Within LDA, η-Cu2In (space group No. 194) (P = 6 GPa) is found to have a N(E) within ~0.2 eV of EF of 0.182 states/eV per atom.
NdLa (space group No. 166) ((0001) in-plane biaxial strain of +1.5%) was studied in PBEsol, where its N(E) within ~0.2 eV of EF equals 8.090 states/eV per atom, its avg. Fermi velocity vF equals 0.672 10⁵ m/s, its spin polarization near the Fermi level equals 82.53 % and its maximum site-projected spin moment equals 3.520 μ_B.
Within LDA, LaB2 (space group No. 139) is found to have a N(E) within ~0.2 eV of EF of 0.515 states/eV per atom and an avg. Fermi velocity vF of 5.675 10⁵ m/s.
Within r2SCAN, IrCo2NiAl4 (space group No. 47) ((001) in-plane biaxial strain of -2.25%) is found to have a N(E) within ~0.2 eV of EF of 0.292 states/eV per atom, a spin polarization near the Fermi level of 23.45 % and a maximum site-projected spin moment of 0.686 μ_B.
Within PBE, NaCl-type HfC is found to have a N(E) within ~0.2 eV of EF of 0.140 states/eV per atom, an arithmetic mean of the Voigt and Reuss shear moduli of 186.6 GPa, an aggregate Young's modulus Y (VRH) of 444.5 GPa, an elastic tensor component C11 of 508.9 GPa, an elastic tensor component C12 of 105.5 GPa and an elastic tensor component C44 of 177.1 GPa. When it is measured, the shear modulus is 193 GPa (300 K), the Young's modulus is 424.4 GPa (NaCl type, 298 K, sample density 11.94 g/cm3, not fully dense), the C11 is 500 GPa, the C12 is 114 GPa (B1 NaCl, 298 K) and the C44 is 180 GPa.
NaCl-type CdTe was studied in LDA (VWN), where its N(E) within ~0.2 eV of EF equals 0.473 states/eV per atom and its avg. Fermi velocity vF equals 5.615 10⁵ m/s.
Mo2PtCo (space group No. 156) was studied in LAK, where its N(E) within ~0.2 eV of EF equals 0.788 states/eV per atom, its avg. Fermi velocity vF equals 3.969 10⁵ m/s, its spin polarization near the Fermi level equals 0.14 % and its maximum site-projected spin moment equals 1.910 μ_B.
Within PBEsol, L12 LuAl3 is found to have a N(E) within ~0.2 eV of EF of 0.325 states/eV per atom, an arithmetic mean of the Voigt and Reuss shear moduli of 69.95 GPa, an aggregate Young's modulus Y (VRH) of 165.1 GPa, an elastic tensor component C11 of 174.6 GPa, an elastic tensor component C12 of 41.67 GPa and an elastic tensor component C44 of 72.35 GPa.
SrBi3 (space group No. 221) was studied in LDA (remark: doubtful), where its N(E) within ~0.2 eV of EF equals 0.477 states/eV per atom and its avg. Fermi velocity vF equals 9.277 10⁵ m/s.
Co3NiGeSi3 (space group No. 6) was studied in r2SCAN, where its N(E) within ~0.2 eV of EF equals 0.341 states/eV per atom.
Cr4GaInC2 (space group No. 187) was studied in RPBE, where its N(E) within ~0.2 eV of EF equals 0.925 states/eV per atom.
TiSnTe4 (space group No. 10) (uniaxially strained by +2% along [010]) was studied in PBE+D3(BJ), where its N(E) within ~0.2 eV of EF equals 0.555 states/eV per atom, its elastic strain energy equals 2.174 meV/atom and its stress along the uniaxial loading direction (positive for tension) equals 1.196 GPa.